First-principles data

Crystal  Space group  System  Theory  Remark  Result  observed
K$_{2}$AuBr$_{2}$Cl$_{2}$  Cmmm  -  MACE-MPA-0 (machine-learned potential)  -  transverse speed of sound in a polycrystal 1.284 km/s; elastic Debye temperature 131.9 K  -
TaRu$_{2}$Si  P4/mmm  -  LDA  -  elastic constant C13 231.5 GPa; elastic constant C33 412.3 GPa; elastic constant C44 119.2 GPa; Poisson's ratio (Hill average) 0.326; longitudinal speed of sound in a polycrystal 5.962 km/s; transverse speed of sound in a polycrystal 3.027 km/s  -
GeSi$_{2}$  Imma  uniaxial [010] strain of -1%  Tersoff (force field)  -  energy relative to the unstrained cell 0.950 meV/atom; uniaxial stress, positive in tension -1.446 GPa  -
LaNaOSe  P4/nmm  -  GGA-PBEsol  -  electron effective mass 0.30 electron masses  -
BaPdAlIn  R3m  -  PET-MAD-S 1.6 (machine-learned potential)  -  formation energy -0.6 eV per atom  -
Pd2CuGa  P4/mmm  -  GGA-PBEsol  -  bulk modulus 181 GPa  -
Li$_{10}$N$_{3}$Br  P$\bar{6}$m2  (0001) in-plane biaxial strain of +2%  MACE-MPA-0+D3(BJ) (machine-learned potential)  -  volume 13 Å³ per atom  -
VRu$_{2}$Zn  Fm$\bar{3}$m  external pressure of 10 GPa  HISS  -  density of states within about 0.2 eV of the Fermi level 0.569 states/eV per atom; mean Fermi velocity 4.780 10⁵ m/s  -
BeZn$_{4}$S$_{3}$Te$_{2}$  R3m  (10$\bar{1}$0) in-plane biaxial strain of -2%  HSE06  without LO-TO splitting  highest zone-center phonon 539 cm⁻¹  -
TaZrMoS6  P3m1  -  GGA-PBEsol  doubtful: it includes the strain energy of another functional's geometry  formation energy -1.2 eV per atom  -
ScSn$_{3}$C$_{3}$N  Pm  using the GaSn$_{3}$C$_{3}$N cell parameters  B1WC  -  calculated smallest direct gap 2.700 eV  -
NbCdI4  C2/m  -  vdW-DF3-opt1  -  volume 33 Å³ per atom  -
W$_{2}$Cu  Fmmm  -  r²SCAN  -  volume 15 Å³ per atom  -
Tl$_{2}$BaSn$_{2}$Te$_{4}$  C2/m  -  LDA  doubtful: it includes the strain energy of another functional's geometry  formation energy -0.5 eV per atom  -
Sr$_{2}$Cu$_{2}$GeSi  P4mm  -  GGA-PBEsol  -  bulk modulus 49 GPa  -
AlAs  P4$_{2}$/mnm  -  GGA-PBEsol  -  bulk modulus 66 GPa  AlAs (zincblende, F-43m): bulk modulus 77 GPa
Ta$_{8}$Hg  I4/mmm  -  LDA (VWN)  -  density of states within about 0.2 eV of the Fermi level 0.851 states/eV per atom  -
In$_{2}$Al$_{2}$NP$_{3}$  Pmm2  -  HISS  -  calculated smallest direct gap 1.281 eV  -
TaPd$_{2}$Al  P4/mmm  (001) in-plane biaxial strain of +2%  LDA  -  volume 15 Å³ per atom  -
HfO2  Pca21  -  GGA-PBEsol  -  volume 11 Å³ per atom  HfO2 (P21/c): volume 11.53 Å³/atom (diffraction)
SrCaIr4Ge4  Cmmm  +1.5% biaxial strain in the (001) plane  GGA-PBEsol  -  lowest optical phonon at the zone centre (negative if imaginary) 73.92 cm⁻¹  -
RhPd$_{3}$  I4/mmm  using the RhCu$_{3}$ cell parameters  LDA  -  density of states within about 0.2 eV of the Fermi level 1.607 states/eV per atom; mean Fermi velocity 3.181 10⁵ m/s  -
full-Heusler Fe$_{2}$GaV  -  (001) in-plane biaxial strain of -2.25%  PET-MAD-S 1.6 (machine-learned potential)  -  energy relative to the unstrained cell 17.89 meV/atom; mean in-plane stress, positive in tension -11.56 GPa  -
In$_{6}$N$_{5}$As  P31m  -  r²SCAN  -  formation energy -0.1 eV per atom  -